Computed values

| compound | space group | case | method | remark | heat of formation [eV/atom] | measured |
|---|---|---|---|---|---|---|
| monoclinic Ga6PAs3Sb2 | Cm, No. 8 | - | PET-OMAD-S (machine-learned potential) | - | -0.01 | - |
| trigonal Hf4SSe6Te | P3m1, No. 156 | - | PBE | doubtful: it includes the strain energy of another functional's geometry | -1.36 | - |
| tetragonal AgY2Ge2 | P4/mbm, No. 127 | - | PET-OMat-S (machine-learned potential) | - | -0.73 | - |
| rock-salt ScN | Fm-3m | - | LDA | - | -2.36 | formation enthalpy = -284.5 kJ/mol (single crystal, 298 K) |
| trigonal LiTi3S6 | P-3m1, No. 164 | - | PBE+D3(BJ) | - | -1.50 | - |
| trigonal ZrTi2W3N6 | P3m1, No. 156 | - | PBEsol | - | -1.04 | - |
| tetragonal ordered Cd0.2Hg0.8Te | I-4m2, No. 119 | - | rev-vdW-DF2 | - | -0.14 | - |
| As2S3 | - | two-dimensional structure | PET-OMAD-S+D3(BJ) (machine-learned potential) | - | -0.11 | - |
| trigonal ordered HfS1.75Se0.25 | P3m1, No. 156 | - | r2SCAN+rVV10 | - | -1.84 | - |
| ZrHf2NbN4 | Cmmm | - | PBE | - | -1.65 | - |
| tetragonal MoRu2Co | P4/mmm, No. 123 | - | MACE-MPA-0 (machine-learned potential) | - | 0.03 | - |
| tetragonal WAs | I4_1md, No. 109 | - | PET-MAD-S 1.6 (machine-learned potential) | - | 0.17 | - |
| orthorhombic BaZrTe3 | Pnma, No. 62 | - | PET-OMAD-S (machine-learned potential) | - | -1.22 | - |
| cubic Pb2ZrHfO6 | Fm-3m, No. 225 | - | PBE | doubtful: it includes the strain energy of another functional's geometry | -2.49 | - |
| monoclinic PbCdSe2 | Cm, No. 8 | - | LDA | doubtful: it includes the strain energy of another functional's geometry | -0.32 | - |
| cubic K4Cu3NiF12 | Im-3m, No. 229 | - | PBE+U | - | -2.44 | - |
| rhombohedral CSi4 | R-3m, No. 166 | - | LDA | - | 0.30 | - |
| monoclinic Mg5Zn | P2/m, No. 10 | - | PBEsol | - | -0.01 | - |
| hexagonal Ti3Co3Ge2Si | P-62m, No. 189 | - | PET-OMat-S (machine-learned potential) | - | -0.67 | - |
| trigonal WSnS3Se | P3m1, No. 156 | - | PW91 | doubtful: it includes the strain energy of another functional's geometry | -0.39 | - |
| cubic NiW2 | Fm-3m, No. 225 | - | LDA | - | 0.81 | - |
| monoclinic Pt3NiGe2Si2 | Pm, No. 6 | - | PBE | - | -0.50 | - |
| trigonal InGa2As2Sb | P3m1, No. 156 | - | r2SCAN | - | -0.27 | - |
| orthorhombic CsCuO | Cmcm, No. 63 | - | rSCAN | doubtful: it includes the strain energy of another functional's geometry | -1.02 | - |
| tetragonal NdAlGe | I4_1md, No. 109 | - | SevenNet-l3i5 (machine-learned potential) | - | -0.70 | - |
| monoclinic Al6N3PAs2 | Cm, No. 8 | - | PBEsol | - | -0.71 | - |
| orthorhombic BiP3Se2Te4 | Imm2, No. 44 | - | PBEsol | - | 0.14 | - |
| trigonal SnSi4C3Ge2 | P3m1, No. 156 | - | r2SCAN | doubtful: it includes the strain energy of another functional's geometry | 0.36 | - |
| Cu2ScAlO4 | P-3m1 | - | RPBE | - | -2.04 | - |
| CuAl2-type Zr2Ni | - | - | LDA | doubtful: it includes the strain energy of another functional's geometry | -0.35 | formation enthalpy = -93.61 kJ/mol (298 K, direct synthesis calorimetry) |
| rocksalt LuS | Fm-3m, No. 225 | - | r2SCAN+D4 | - | -2.21 | formation enthalpy = -416.6 kJ/mol (powder, 298 K, Knudsen effusion mass spectrometry with Gibbs-Duhem integration) |
| cubic AuCu2Sn | F-43m, No. 216 | - | rVV10 | - | 0.09 | - |